DFT results

According to LDA, VCaI<sub>4</sub> (space group P2/m, no. 10) has a largest spin moment on one atom of 2.503 μB.
According to HSE06+D3(BJ), Mo<sub>2</sub>VS<sub>4</sub>Te<sub>2</sub> (space group P3m1, no. 156) has a largest spin moment on one atom of 1.267 μB.
According to r2SCAN, SbTiO<sub>3</sub> (space group R3m, no. 160) has a largest spin moment on one atom of 0.849 μB.
According to HSE06, MnO2 (space group I4/m) (remark: not the ground state) has a largest spin moment on one atom of 3.007 μB. Experimentally, MnO2 (rutile, P42/mnm) has an ordered moment of 2.34 μB (for Mn, neutron scattering).
According to HSE06, CuCa<sub>2</sub>F<sub>8</sub> (space group C2/m, no. 12) (under biaxial strain of +3% in the (010) plane) has a largest spin moment on one atom of 0.585 μB.
At the TASK level, C<sub>10</sub>H<sub>6</sub>Br<sub>2</sub>CuI<sub>4</sub>N<sub>2</sub> (space group P-1, no. 2) shows a largest spin moment on one atom of 0.509 μB.
At the HSE06 level, TiRbBr<sub>3</sub> (space group P6<sub>3</sub>/mmc, no. 194) (under biaxial strain of -0.8% in the (11-20) plane) (remark: doubtful: the k-mesh, or the interpolation on it, may be too coarse) shows a largest spin moment on one atom of 0.761 μB.
According to HLE17, MnGeO3 (space group C2/c) (spins alternating (001) planes) has a largest spin moment on one atom of 4.648 μB. Measurements on MnGeO3 (C2/c) find an ordered moment of 4.29 μB (for Mn, 4 K, neutron powder diffraction).
According to r2SCAN, MnVSe3 (space group P21/m) (+0.75% biaxial strain in the (001) plane) has a largest spin moment on one atom of 3.817 μB.
According to HSE06, MnBa<sub>2</sub>O<sub>3</sub> (space group P-3m1, no. 164) (P = 8 GPa) has a largest spin moment on one atom of 4.571 μB.
According to PBEsol+U, MnCdSe<sub>2</sub> (space group R3m, no. 160) (remark: not the ground state) has a largest spin moment on one atom of 4.398 μB.
At the rMS-RPBEl level, VBa<sub>2</sub>O<sub>3</sub> (space group C2/m, no. 12) (with the lattice vectors of Sr<sub>2</sub>VO<sub>3</sub>) shows a largest spin moment on one atom of 2.294 μB.
At the PBEsol level, KGeVCl<sub>6</sub> (space group C2, no. 5) (parallel magnetic moments) shows a largest spin moment on one atom of 1.941 μB.
According to mBEEF, Rb₂RuF₆ (space group #164) (at the lattice parameters of Cs₂RuF₆) has a largest spin moment on one atom of 1.650 μB.
According to WC, ZnNiMn<sub>2</sub>C (space group P4/mmm, no. 123) (UUD spin structure) has a largest spin moment on one atom of 1.855 μB and an energy relative to the parallel start of 17.73 meV per Mn atom.
At the HSE06 level, LaMnO3 (space group Pm-3m) shows a largest spin moment on one atom of 3.848 μB. Experiment gives LaMnO3 (orthorhombic, Pnma) an ordered moment of 3.7 μB (for Mn, 4.2 K).
According to vdW-DF-cx, SnFeLaBaO<sub>6</sub> (space group Pc, no. 7) (remark: not the ground state) has a largest spin moment on one atom of 3.990 μB.
At the HSE06 level, CaFeBi2O6 (space group R3) shows a largest spin moment on one atom of 1.992 μB.
At the rev-vdW-DF2 level, NiInCu<sub>2</sub>F<sub>8</sub> (space group Cmmm, no. 65) shows a largest spin moment on one atom of 1.635 μB.
According to LDA+U, PtNiLa<sub>2</sub>O<sub>6</sub> (space group C2/m, no. 12) (UUD spin structure) has a largest spin moment on one atom of 1.658 μB and an energy relative to the parallel start of -5.968 meV per Ni atom.
At the r²SCAN+D3(BJ) level, IrCs<sub>4</sub>S<sub>4</sub> (space group C2/m, no. 12) (ε_[100] = -1.5%, uniaxial) (remark: not the ground state) shows a largest spin moment on one atom of 1.368 μB, an energy relative to the unstrained cell of 0.378 meV/atom and a uniaxial stress, positive in tension of -0.231 GPa.
At the PBE level, PdCoY<sub>2</sub>Si<sub>2</sub> (space group Pmmn, no. 59) shows a largest spin moment on one atom of 0.000 μB.
According to ωB97X, SrMnSeO6 (space group P312) has a largest spin moment on one atom of 2.854 μB.
At the r²SCAN+rVV10 level, C10H22MnN4O16P4 (space group P-1) (at 7.5 GPa) shows a largest spin moment on one atom of 4.323 μB.